Cs2Te (cesium telluride) (space group No. 62), (010) surface plane, 8.6 Å film by GGA-PBEsol => calculated lowest direct band-gap energy E_dir 1.462 eV [measured: bulk Cs2Te (Pnma): band gap 3.3 eV]
LiSbTe2 (100) (space group No. 113), 11.0 Å film by HSE06 (remark: doubtful: the cell's symmetry or starting geometry may have kept it from a lower structure) => calculated lowest direct band-gap energy E_dir 0.940 eV
GaInN2 (space group No. 8) by SCAN => calculated lowest direct band-gap energy E_dir 0.758 eV [measured: In0.5Ga0.5N (alloy, wurtzite, P63mc): band gap 1.75 eV (film, 295 K, optical absorption)]
PbZnS2 (space group Cm), (010) surface, 7.6 Å film by PBE0@PBE (remark: doubtful: the cells may differ in a second way, such as a distortion that only some of them made, so their differences needn't come from the stated change) => calculated lowest direct band-gap energy E_dir 3.640 eV
InS (indium monosulfide) (space group No. 187), 2D form, 1 layer by HSE06+D3(BJ) => calculated lowest direct band-gap energy E_dir 2.914 eV [measured: bulk InS (orthorhombic, Pnnm): smallest direct gap 2.58 eV (single crystal, 10 K, optical absorption)]
Li2Bi2Se3S (space group Imm2), (100) surface, 8.4 Å film by PBE0@PBE => calculated lowest direct band-gap energy E_dir 1.854 eV
AlGa4P5 (11-20) (space group No. 160), 7.7 Å film by GGA-PBEsol => calculated lowest direct band-gap energy E_dir 1.533 eV
3R-molybdenum diselenide, 2D form, 3 layers by rev-vdW-DF2 => calculated lowest direct band-gap energy E_dir 1.353 eV [measured: bulk MoSe2 (P63/mmc): smallest direct gap 1.47 eV (single crystal, optical absorption)]
Ge2Sc2Se2Te3 (space group No. 8) by GGA-PBEsol => calculated lowest direct band-gap energy E_dir 0.749 eV
tetragonal silicon disulfide (110), 8.0 Å film by PBE+D3(BJ) => calculated lowest direct band-gap energy E_dir 2.332 eV
cristobalite-type germanium dioxide (001) (space group No. 92), 9.0 Å film by LDA => calculated lowest direct band-gap energy E_dir 2.147 eV [measured: bulk GeO2 (rutile, P42/mnm): band gap 4.68 eV (10 K, optical absorption)]
orthorhombic ZnGeN2 (space group Pna21), (100) surface, 5.4 Å film by HSE06@PBE => calculated lowest direct band-gap energy E_dir 2.911 eV [measured: bulk ZnGeN2 (orthorhombic, Pna21): band gap 3.3 eV (direct)]
GaS (gallium(II) sulfide) (space group No. 166), 2D form, 1 layer by rev-vdW-DF2 => calculated lowest direct band-gap energy E_dir 2.500 eV [measured: GaS (3-layer polytype, R-3m): band gap 2.55 eV (film, room-temperature photoluminescence)]
beta-Ge3N4 (space group P63/m) by LDA => calculated lowest direct band-gap energy E_dir 2.120 eV
GeS2 (germanium disulfide) (space group No. 137) by GLLB-SC => calculated lowest direct band-gap energy E_dir 2.337 eV
InGaO3 (11-20) (space group No. 161), 5.3 Å film by HSE06@PBE => calculated lowest direct band-gap energy E_dir 2.826 eV [measured: bulk InGaO3 (β-Ga2O3 type, C2/m): band gap 3.3 eV (approximate)]
2H-SiC (space group P63mc), (10-10) surface, 13.3 Å film, hydrogen-capped by SCAN => calculated lowest direct band-gap energy E_dir 3.385 eV [measured: bulk SiC (cubic, F-43m): smallest direct gap 6.0 eV (300 K)]
hexagonal lanthanum oxysulfide (11-20), 10.2 Å film by PBE0@PBE => calculated lowest direct band-gap energy E_dir 4.536 eV
ZnSiPAs (11-20) (space group No. 160), 3.9 Å film by PBE+D3 => calculated lowest direct band-gap energy E_dir 0.631 eV
GaSe (space group P-6m2), sheet, 3 layers by HSE06@PBE => calculated lowest direct band-gap energy E_dir 1.977 eV [measured: bulk GaSe (ε, P-6m2): smallest direct gap 2.03 eV (single crystal, 300 K, from excitonic lineshape fit to absorption edge, E perpendicular to c, optical absorption)]
ZnMg2O3 (space group No. 71) by r²SCAN => calculated lowest direct band-gap energy E_dir 4.411 eV
Al2GaInN4 (010) (space group No. 8), 8.1 Å film by PBE0@PBE => calculated lowest direct band-gap energy E_dir 3.221 eV
CuPt-ordered Ga2AsSb (11-20), 6.4 Å film by r²SCAN => calculated lowest direct band-gap energy E_dir 0.688 eV [measured: bulk GaAs0.5Sb0.5 (alloy, F-43m): band gap 0.81 eV]
GeSc2Se2Te2 (space group No. 44) by HSE03 => calculated lowest direct band-gap energy E_dir 0.890 eV
titanium dioxide-B (110), 10.7 Å film by revPBE => calculated lowest direct band-gap energy E_dir 2.768 eV [measured: bulk TiO2 (anatase, I41/amd): smallest direct gap 3.5 eV]
CaHfO2Te (space group I4mm), (100) surface, 3.8 Å film by GGA-PBE => calculated lowest direct band-gap energy E_dir 1.643 eV
Si2CN4 (100) (space group No. 41), 11.0 Å film by GGA-PBEsol => calculated lowest direct band-gap energy E_dir 3.738 eV
Mo2SSe3 (space group No. 8) by HSE06@PBE => calculated lowest direct band-gap energy E_dir 1.776 eV
wurtzite CdSe (space group P63mc), (10-10) surface, 11.2 Å film by HSE06@PBE => calculated lowest direct band-gap energy E_dir 1.935 eV [measured: bulk CdSe (hexagonal, P63mc): band gap 1.8 eV]
tetragonal LaVO4 (space group I41/amd), (110) surface, 10.5 Å film by HSE06 => calculated lowest direct band-gap energy E_dir 4.366 eV
InBAlAs3 (space group Imm2), (100) surface, 7.6 Å film by HSE06 (remark: doubtful: the step to a band edge, which was taken from another method's bands, may not hold here) => calculated lowest direct band-gap energy E_dir 0.958 eV
Ta2O5 (tantalum pentoxide) (space group No. 59), (010) surface plane, 19.5 Å film by HSE06@PBE => calculated lowest direct band-gap energy E_dir 3.791 eV [measured: bulk Ta2O5 (Amm2): band gap 4.0 eV (powder, diffuse reflectance)]